Simulation summary

crystal; space group; system; functional; remark; result; experiment
tetragonal PbTiO3; P4mm; As substituting for Ti, 1 in 8; HSE; doubtful; computed width of the largest electronic gap close to E_F 1.445 eV; -
MgMnC2O6; R-3; S substituting for O, 1 in 18; GGA-PBEsol; -; "computed width of the largest electronic gap close to E_F 1.629 eV; computed ε(lowest unoccupied) − ε(highest occupied) 1.629 eV"; -
ordered In0.25Al0.75P0.5As0.5; #115; -; DD-RSH-CAM; -; "computed width of the largest electronic gap close to E_F 2.065 eV; computed ε(lowest unoccupied) − ε(highest occupied) 2.065 eV"; -
2H-barium nickelate; #194; calcium-on-nickel substitution, 1 in 6; DD-r2SCANH; doubtful: the run may have ended in a false, metastable or unconverged electronic or spin state; "computed width of the largest electronic gap close to E_F 2.471 eV; computed ε(lowest unoccupied) − ε(highest occupied) 0.000 eV"; -
zirconium(IV) nitride; #166; -; DD-RSH-CAM; -; "computed width of the largest electronic gap close to E_F 1.948 eV; computed ε(lowest unoccupied) − ε(highest occupied) 1.948 eV"; Zr3N4 (phase not stated): band gap = 2.2 eV (approximate value)
Cl6LiLuRb2; #225; -; HSE; -; "computed width of the largest electronic gap close to E_F 6.763 eV; computed ε(lowest unoccupied) − ε(highest occupied) 6.763 eV"; -
ordered In0.75Al0.25P0.5As0.5; #38; mercury-on-indium substitution (site 1 of 2), 8.33% Hg; HSE; -; "computed width of the largest electronic gap close to E_F 1.075 eV; computed ε(lowest unoccupied) − ε(highest occupied) 0.000 eV"; -
monazite-type calcium sulfate; -; neutral oxygen vacancy (site 1 of 4), 24-atom cell; HSE; -; "computed width of the largest electronic gap close to E_F 6.693 eV; computed ε(lowest unoccupied) − ε(highest occupied) 6.693 eV"; -
Ge4SeSn3Te6; #160; arsenic-on-selenium substitution, 1 in 4; r²SCAN; -; "computed width of the largest electronic gap close to E_F 0.248 eV; computed ε(lowest unoccupied) − ε(highest occupied) 0.000 eV"; -
M'-YTaO4; P2/c; Nb substituting for Y, 1 in 4; DD-RSH-CAM; -; "computed width of the largest electronic gap close to E_F 3.238 eV; computed ε(lowest unoccupied) − ε(highest occupied) 3.075 eV; total spin magnetic moment of the cell 2 μB; largest local spin magnetic moment μ_spin 1.579 μB"; YTaO4 (P2/c): optical gap = 5.1 eV (at an unstated temperature, from absorption and luminescence, on a powder)
BeZn3S2Se2; Cmm2; -; GW (G₀W₀@HSE06); -; "computed width of the largest electronic gap close to E_F 3.691 eV; computed ε(lowest unoccupied) − ε(highest occupied) 3.691 eV"; -
P2Rb2Se6Zn; #2; -; HSE; -; "computed width of the largest electronic gap close to E_F 2.728 eV; computed ε(lowest unoccupied) − ε(highest occupied) 2.728 eV"; -